Simulation summary

formula; space group; case; theory; remark; result; experimental value
PtTiS2; P3m1; -; HSE06; -; calculated minimum direct energy gap 0.43 eV; -
Y2NiF8; C2/m; -; r²SCAN+U; -; calculated minimum direct energy gap 5.24 eV; -
SrCuCoF7; C2/c; -; r²SCAN+U; -; calculated minimum direct energy gap 0.30 eV; -
AcSbS3; P21; spin polarisation off; r²SCAN+rVV10; -; calculated minimum direct energy gap 2.26 eV; -
BeAs2O6; C2; -; HSE06; -; calculated minimum direct energy gap 5.30 eV; -
K3Ni2SbO6; C2/m; -; HSE06; -; calculated minimum direct energy gap 4.31 eV; -
Cu2GeSb2S6; P-42c; -; HSE06; -; "calculated minimum direct energy gap 1.86 eV; calculated energy gap including spin-orbit interaction 1.76 eV"; -
Fe8Ti3O18; C2/m; -; HSE06; -; "calculated minimum direct energy gap 3.27 eV; crystallographic density Dx 4.10 g/cc; energy relative to the most stable decomposition products 57 meV/atom"; -
Li6Mn2ON2S; P4mm; -; HSE06; -; calculated minimum direct energy gap 2.29 eV; -
Li3MnAl2NbO7; Pc; -; r²SCAN; -; calculated minimum direct energy gap 1.63 eV; -
Li2AgSiO4; Pc; -; HSE06; -; calculated minimum direct energy gap 1.45 eV; -
NaCoH4; Imma; -; HSE06; -; calculated minimum direct energy gap 0.90 eV; -
CaAg2HfO4; P2; -; r²SCAN; -; calculated minimum direct energy gap 2.32 eV; -
Sr4Nd4N2H7F7; F-43m; -; HSE06; 4f levels left out; "calculated minimum direct energy gap 2.69 eV; calculated energy gap including spin-orbit interaction 2.52 eV"; -
beta-SiC; -; -; HSE06; -; calculated minimum direct energy gap 5.72 eV; smallest direct gap = 6.0 eV (3C, 298 K)
CoSnO4; Pbcn; -; r²SCAN+U+rVV10; -; calculated minimum direct energy gap 1.37 eV; -
Na4CdOF4; P42/m; -; HSE06; -; "calculated minimum direct energy gap 4.07 eV; calculated energy gap including spin-orbit interaction 3.41 eV"; -
CaC2; P42/mnm; -; HSE06; -; calculated minimum direct energy gap 3.57 eV; -
BaPdAl2O5; C2; -; r²SCAN; -; calculated minimum direct energy gap 0.84 eV; -
Ag5H2F12; P21/c; -; HSE06; -; calculated minimum direct energy gap 2.57 eV; -
Mg3Rh2H12; R3; -; HSE06; -; calculated minimum direct energy gap 4.00 eV; -
Ge2Sb2Te2Se3; C2/m; -; vdW-DF3-opt2; -; calculated minimum direct energy gap 0.68 eV; Ge2Sb2Te2Se3 (alloy, R-3m): band gap = 0.7 eV (film, FTIR reflectance and ellipsometry)
YCoTiI7; P-1; -; r²SCAN+U+rVV10; -; calculated minimum direct energy gap 1.04 eV; -
Cu2TaO4; P21/c; -; r²SCAN; -; calculated minimum direct energy gap 0.50 eV; -